Within GW (G0W0 from PBE), FeSi-type OsSi [P2_13] (-1% biaxial strain in the (111) plane) is found to have a computed minimum direct band gap of 0.852 eV. When unstrained OsSi (cubic, P213) is measured, the band gap is 0.34 eV.
Within DFT-PBE, Ba1 O6 Sn1 Ti2 [Amm2] is found to have a computed minimum direct band gap of 2.322 eV.
Within r²SCAN+rVV10, ScB2N3 [C2/m] (on the lattice of AlB2N3) (remark: doubtful: the cells may differ in a second way, such as a distortion that only some of them made, so their differences needn't come from the stated change) is found to have a computed minimum direct band gap of 1.799 eV.
Within PBEsol0, BaSrTi2O6 [P4/mmm] is found to have a computed minimum direct band gap of 3.895 eV. As measured, BaSrTi2O6 (alloy, Pm-3m) has a smallest direct gap of 3.96 eV (film, optical transmittance).